Computed values

compound; symmetry; case; method; energy of formation [eV per atom]; measured
monoclinic Ca1 Fe2 O4; P2₁/m, No. 11; -; r2SCAN+U; -2.15; Ca1 Fe2 O4 (Pnma): formation enthalpy -1530.9 kJ/mol (298 K)
orthorhombic Al1 Hf1 Rh1; Pnma, No. 62; -; DFT (r2SCAN); -0.91; -
monoclinic Ba1 C2 Mg1 O6; P2₁/m, No. 11; -; DFT (r2SCAN); -2.29; Ba1 C2 Mg1 O6 (R-3c): formation enthalpy -2351 kJ/mol (298.15 K, temperature dependence of the solubility product)
orthorhombic Al1 C1 Sc1; Cmcm, No. 63; -; DFT (r2SCAN); -0.37; -
cubic Ca1 N1 Na1; F4̄3m, No. 216; -; DFT (r2SCAN); -0.45; -
tetragonal Pt2 Si1 Sn1 Y1; P4/nmm, No. 129; -; DFT (r2SCAN); -1.03; -
tetragonal Cu1 La1 O1 S1; P4/nmm, No. 129; -; DFT (r2SCAN); -2.27; -
monoclinic B1 C2 Li1; C2/m, No. 12; -; DFT (r2SCAN); -0.26; -
orthorhombic I1 Sc1 Se1; Pmmn, No. 59; -; r2SCAN+rVV10; -1.74; -
monoclinic Cs1 P1 Se4; C2/m, No. 12; -; r2SCAN+rVV10; -0.51; -
CrWF6; P312; -; r2SCAN+U; -2.76; -
monoclinic Bi2 F13 La1 Sr2; Cm, No. 8; spin polarisation off; DFT (PBE); -3.25; -
monoclinic O12 Sn3 Sr4 V1; P2₁/c, No. 14; -; r2SCAN+U; -2.64; -
ZrCu4Ag; F-43m; -; DFT (r2SCAN); -0.16; -
orthorhombic Co2 Cs1 F7; Pmc2₁, No. 26; -; r2SCAN+U; -2.36; -
orthorhombic Ge1 I3 In1; Pnma, No. 62; -; r2SCAN+rVV10; -0.39; -